First-principles data

At the r2SCAN level, C1 Ge1 Si2 (P3m1, trigonal) (+0.8% (0001) biaxial strain) shows a volume of 15 Å³ per atom.
According to HISS, Ga1 Li1 O4 Zn2 (I-42m, tetragonal) has a theoretical smallest direct gap of 4.590 eV and a hole mass (harmonic mean over directions) of 0.940 m_e.
At the HSE06@PBE level, B1 Ga2 P3 (I-4m2, tetragonal) (lattice fixed to that of Al2BP3) shows a theoretical smallest direct gap of 1.489 eV.
According to HSE06, Cu1 Nb1 O3 (R-3, rhombohedral) (lattice fixed to that of CuVO3) has a mean distance to the nearest neighbour of 1.889 Å and a mean distance from the Nb site to its 3 nearest neighbours of 1.858 Å.
According to r2SCAN, Ba2 H7 Tc1 (Cm, monoclinic) (applied [001]–[010] shear of +6.75%) (remark: doubtful: the cell may not be fully relaxed) has a lowest optical phonon at the zone centre (negative if imaginary) of 55.73 cm⁻¹.
According to r²SCAN+rVV10, Mo3SSe2Te3 (P3m1) has a volume of 23 Å³ per atom.
According to r2SCAN, Ag2 Ca1 In1 (Fm-3m, cubic) (pressurized to 6 GPa) has a lowest optical phonon at the zone centre (negative if imaginary) of 85.13 cm⁻¹.
According to optB88-vdW, Cs1 S3 Si1 (P-1, triclinic) has a theoretical band gap of 2.2 eV.
According to r2SCAN, Al1 As1 Ga2 Se3 (Cm, monoclinic) has a mean electron effective mass of 0.13 electron masses.
At the PBEsol level, Hg1 Mg1 S3 Zn1 (Imm2, orthorhombic) shows a volume of 22 Å³ per atom.
According to PBEsol, Ba2 Br6 Cs1 Tl1 (R3, rhombohedral) has an elastic constant C33 of 14.50 GPa, an elastic constant C44 of 4.82 GPa, a Poisson's ratio (Hill average) of 0.384, a longitudinal speed of sound in a polycrystal of 2.201 km/s, a transverse speed of sound in a polycrystal of 0.954 km/s and an elastic Debye temperature of 91.26 K.
According to r2SCAN, Ba1 Ge1 In4 Si2 (P4/mmm, tetragonal) has a volume of 26 Å³ per atom.
According to HSE06, Mo6 Ti1 V1 (P4/mmm, tetragonal) has a density of states within about 0.2 eV of the Fermi level of 0.470 states/eV per atom.
At the r²SCAN+rVV10 level, fluorite-type SnO2 shows a volume of 11 Å³ per atom. In experiments on SnO2 (P42/mnm), the volume is 11.92 Å³/atom (diffraction).
According to PBEsol, Cl6 Pb1 Rb2 (P-3m1, trigonal) (remark: doubtful) has a hole mass (harmonic mean over directions) of 1.609 m_e.
According to rVV10, Hf1 Mo2 Se8 W1 (C2, monoclinic) has a volume of 22 Å³ per atom.
At the SevenNet-l3i5 (machine-learned potential) level, La1 Ti3 (P-6m2, hexagonal) shows a formation energy of 0.2 eV per atom.
At the HSE06 level, As1 Ga7 N3 Sb3 (P1, triclinic) shows an energy of mixing from Ga7N3As4 and Ga7N3Sb4 in the R3 structure of 12.93 meV/atom.
At the HSE06 level, Cd1 Ge1 Li2 Se2 Te2 (Fmm2, orthorhombic) (-1% (010) biaxial strain) shows a volume of 27 Å³ per atom.
According to r²SCAN+D4, B1 N4 P1 Si1 (R3, rhombohedral) (+3% (10-10) biaxial strain) has a lowest optical phonon at the zone centre (negative if imaginary) of 234.7 cm⁻¹, a mean electronic relative permittivity of 3.602 and a long-wavelength refractive index (mean over directions) of 1.898.
According to HISS, ordered Hf0.25Zr0.25Ti0.5S2 (P3m1, trigonal) (-3% [11-20] uniaxial strain) has a theoretical smallest direct gap of 1.503 eV.
At the r2SCAN level, Fe2 Pt1 (Fm-3m, cubic) shows a formation energy of 0.2 eV per atom.
According to r²SCAN+SOC, Pt2 Ta1 (I4/mmm, tetragonal) has a density of states within about 0.2 eV of the Fermi level of 0.395 states/eV per atom and a mean Fermi velocity of 5.144 10⁵ m/s.
At the HSE06+D3(BJ) level, Mo1 Re1 S3 Te1 (P3m1, trigonal) (remark: without LO-TO splitting) shows a highest zone-center phonon frequency of 491 cm⁻¹.